DFT results

- Sc₂S₂Te (R3m): r2SCAN+SOC theoretical VBM–CBM gap 0.2 eV
- half-Heusler IrZrSb: HSE06 hybrid DFT elastic stiffness coefficient c44 85.97 GPa, νH 0.290, longitudinal sound speed in the polycrystalline material 5.101 km/s, speed of sound (shear waves, polycrystal) 2.776 km/s, Debye temperature (elastic) 335.0 K; vs measured: longitudinal speed of sound = 4.479 km/s (polycrystal, 97% dense, 295 K, ultrasonic measurement), transverse speed of sound = 2.486 km/s (polycrystal, 97% dense, 295 K, ultrasonic measurement), Debye temperature = 297 K (polycrystal, 97% dense, from elastic constants, from ultrasonic sound speeds)
- TaLuO₄ (I4₁/a): SevenNet-0+D3(BJ) (machine-learned potential) average volume per atom 12 Å^3/atom; vs measured: TaLuO4 (P2/c): volume = 11.92 Å³/atom (diffraction)
- BiAlTe₂ (C2/c): optB88-vdW (remark: doubtful: it includes the strain energy of another functional's geometry) ΔEf -0.2 eV per atom
- InLiRbCsH₆ (P3m1): r2SCAN+SOC ΔEf -0.2 eV per atom
- Sn₃Si₃N₈ (R3̄m): DFT (PBEsol) lowest zone-centre optic mode frequency (negative when imaginary) 164.1 cm-1, average electronic part of the relative permittivity 6.993, directionally averaged long-wavelength refractive index 2.644
- TiBi₂PbO₆ (R3): HSE06 hybrid DFT theoretical VBM–CBM gap 3.2 eV
- TaZrSeTe₃ (P3m1), +1% biaxial strain in the (0001) plane: r2SCAN+D3(BJ) out-of-plane strain normal to (0001) -0.593 %
- BiAgOSe (P4/nmm): DFT (PBEsol) lowest zone-centre optic mode frequency (negative when imaginary) 38.72 cm-1
- Ga₂LaBaGe₂ (P3̄m1): DFT (PBEsol) electronic DOS in a window of about ±0.2 eV centered on the Fermi energy 0.469 states/eV per atom, Hill shear modulus 43.73 GPa, modulus of elasticity (Hill average) 104.5 GPa, elastic stiffness coefficient c11 128.2 GPa, elastic stiffness coefficient c12 26.30 GPa, elastic stiffness coefficient c13 33.43 GPa
- RbLaSTe (R3m): DFT (PBEsol) theoretical VBM–CBM gap 1.6 eV
- KLuO2 (P63/mmc): HSE06 hybrid DFT average volume per atom 15 Å^3/atom
- AlSc₃Si₂ (Immm), +2.25% shear strain between [100] and [010]: r2SCAN meta-GGA electronic DOS in a window of about ±0.2 eV centered on the Fermi energy 0.548 states/eV per atom, E_strained − E_unstrained 3.106 meV atom⁻¹, shear component of the stress tensor 2.356 GPa
- BS (P-3m1): RPA@r2SCAN total-energy difference E − E_R3m -0.41 meV atom⁻¹
- Mg₂SiO₄ (P3̄m1), +1% biaxial strain in the (0001) plane: DFT (PBEsol) (remark: without LO-TO splitting) highest-frequency Γ mode without LO–TO splitting 959 cm-1; vs measured: unstrained Mg2SiO4 (Fd-3m): highest zone-centre phonon = 834 cm⁻¹ (Raman)
- PdNiTi₂La (I4mm): DFT (PBEsol) incompressibility 107 GPa
- TlSiO3 (P-31m): PBEsol+D3(BJ) average volume per atom 14 Å^3/atom
- SnHfO₄ (C2/m): rVV10 lowest zone-centre optic mode frequency (negative when imaginary) 73.03 cm-1
- Ga₂S₂Te (I4₁md): HSE06 hybrid DFT theoretical VBM–CBM gap 3.1 eV
- HfSe₃ (P2₁/m), +1.5% uniaxial strain along [010], other dimensions held: r2SCAN+D3(BJ) lowest zone-centre optic mode frequency (negative when imaginary) 47.97 cm-1
- La₆AsP₃Se₂ (C2): DFT (PBEsol) average volume per atom 27 Å^3/atom
- SbS₂ (C2/m), +1% biaxial strain in the (001) plane: rVV10 average volume per atom 25 Å^3/atom
- ScAg₅F₈ (C2/m): DFT (PBEsol) average distance from the Sc site to its 6 nearest neighbors 2.021 angstrom
- IrRu₂Sc₃ (P4/mmm): DFT-LDA theoretical VBM–CBM gap 0.0 eV